Simulation summary

Ba4S3O in Pm-3m / GGA-PBEsol / average volume per atom: 29.5 Å³ per atom
ordered Hf0.75Ti0.25O2 in No. 121 / GGA-PBE / average volume per atom: 11.1 Å³ per atom
ordered PbS0.5Se0.5 in No. 129 / PET-OMat-S (machine-learned potential) / average volume per atom: 28.6 Å³ per atom
BaSe2 in No. 15 / r²SCAN / average volume per atom: 33.7 Å³ per atom [observed: volume = 33.10 Å³/atom (diffraction)]
rock-salt InN in Fm-3m / PBE+D3 / average volume per atom: 13.0 Å³ per atom [observed: InN (P63mc): volume = 15.39 Å³/atom (diffraction)]
Zn6P3BrCl2 in No. 157 / PET-OMat-S+D3(BJ) (machine-learned potential) / average volume per atom: 22.6 Å³ per atom
ordered GaP0.25Sb0.75 in No. 38 / GGA-PBEsol / average volume per atom: 26.3 Å³ per atom
ordered Hf0.5Zr0.5O2 in No. 7 / SevenNet-0 (machine-learned potential) / average volume per atom: 11.5 Å³ per atom
K4AgAuAs2 in No. 12 / GGA-PBE / average volume per atom: 30.6 Å³ per atom
1T-TiSSe / DFT-LDA / average volume per atom: 18.6 Å³ per atom
ordered Mg0.5Cd0.5S in No. 123 / SevenNet-l3i5 (machine-learned potential) / average volume per atom: 19.6 Å³ per atom
Ti4N4SO in Cm / GGA-PBE / average volume per atom: 17.2 Å³ per atom
InSn3 in Fm-3m / PET-MAD-S 1.6 (machine-learned potential) / average volume per atom: 26.6 Å³ per atom
wurtzite CdS in P63mc / Stillinger-Weber (force field) / average volume per atom: 24.8 Å³ per atom [observed: volume = 25.12 Å³/atom (diffraction)]
Ti2CN in No. 164 / GGA-PBE / average volume per atom: 9.9 Å³ per atom
Ag3In in No. 12 / PET-OMat-S (machine-learned potential) / average volume per atom: 19.3 Å³ per atom [observed: Ag3In (Pm-3m): volume = 17.79 Å³/atom (diffraction)]
cubic RbBH4 in No. 216 / PET-OMAD-S+D3(BJ) (machine-learned potential) / average volume per atom: 12.6 Å³ per atom
VHf2NbO8 in No. 82 / MACE-MPA-0 (machine-learned potential) / average volume per atom: 11.0 Å³ per atom
ZrTiSe2Te2 in No. 6 / PBE+D3(BJ) / average volume per atom: 24.5 Å³ per atom
InGaP2 in P3m1 / rSCAN / average volume per atom: 22.9 Å³ per atom
Ti5C2N3 in No. 71 / MACE-MPA-0 (machine-learned potential) / average volume per atom: 9.8 Å³ per atom
SiC in No. 166 / MEAM (force field) / average volume per atom: 9.8 Å³ per atom [observed: SiC (24-layer polytype, R3m): volume = 10.37 Å³/atom (diffraction)]
ordered Sn0.5Ge0.5O2 in No. 31 / GGA-PBE / average volume per atom: 11.2 Å³ per atom
In4Al2PAs5 in No. 8 / GGA-PBE / average volume per atom: 27.0 Å³ per atom
ordered Al0.75Ga0.25P in No. 215 / rSCAN / average volume per atom: 20.5 Å³ per atom
MgZnSn2O6 in No. 146 / DFT-LDA / average volume per atom: 11.2 Å³ per atom
Y4Al2SnPbSi4 in No. 2 / GGA-PBEsol / average volume per atom: 20.9 Å³ per atom
InGaAl2Se6 in R3 / MACE-MPA-0 (machine-learned potential) / average volume per atom: 22.6 Å³ per atom
FeSb2 in Pnnm / GGA-PBE / average volume per atom: 20.7 Å³ per atom [observed: volume = 20.32 Å³/atom (diffraction)]
RuCo5Ni in No. 8 / SevenNet-l3i5 (machine-learned potential) / average volume per atom: 11.1 Å³ per atom
MoC in No. 216 / PET-MAD-S 1.6 (machine-learned potential) / average volume per atom: 12.8 Å³ per atom
Si6GeC2Sn3 in No. 8 / r²SCAN / average volume per atom: 18.7 Å³ per atom